Calculated properties

HSE06+D3 gives TlScSe2 (R-3m) a calculated E_g (direct) of 1.86 eV, a volumetric mass density of 6.85 g/cc and a decomposition energy ΔE_d (compound minus competing phases) of -47 meV per atom.
DFT-HSE06 predicts that Cu3PS4 (P-43m) has a calculated E_g (direct) of 1.32 eV.
DFT-r2SCAN gives cesium aluminate (CsAlO2) (Fd-3m) a calculated E_g (direct) of 5.37 eV.
DFT-HSE06 predicts that Ba2ClP (R-3m) has a calculated E_g (direct) of 1.83 eV.
DFT-HSE06 gives LuNaO2 (C2/c) a calculated E_g (direct) of 5.62 eV.
DFT-HSE06 gives ordered Ga0.5Al1.5O3 (Cm) a calculated E_g (direct) of 5.86 eV. As measured, Ga0.5Al1.5O3 (alloy, R-3c) has a band gap of 7.88 eV (film, XPS energy-loss onset).
DFT-HSE06 predicts that AuLi3Te2 (Ibam) has a calculated E_g (direct) of 2.02 eV.
DFT-HSE06 gives monoclinic thulium carbodiimide (remark: 4f levels left out) a calculated E_g (direct) of 3.92 eV.
HSE06+D3 gives NOScZn (P3m1) (spin-unpolarized) a calculated E_g (direct) of 3.38 eV and a volumetric mass density of 5.02 g/cc.
DFT-HSE06 predicts that Rb7Al3O8 (I-4m2) has a calculated E_g (direct) of 2.28 eV.
DFT-HSE06 predicts that WO3 (I-42d) has a calculated E_g (direct) of 4.61 eV. Experiment gives WO3 (P21/c) a smallest direct gap of 3.5 eV (direct optical gap, photoelectrochemical).
DFT-HSE06 gives zinc-blende GaAs (F-43m) a calculated E_g (direct) of 1.45 eV. In experiments on it, the band gap is 1.4 eV (300 K).
DFT-r2SCAN gives C3Li2O9Zn2 (R32) a calculated E_g (direct) of 5.03 eV.
DFT-HSE06 gives CaH3Li (R-3c) a calculated E_g (direct) of 3.59 eV.
DFT-HSE06 gives Ac2LiO6Ta (R-3) a calculated E_g (direct) of 5.88 eV.
DFT-HSE06 gives O36Sn13Zr5 (P-1) a calculated E_g (direct) of 4.19 eV.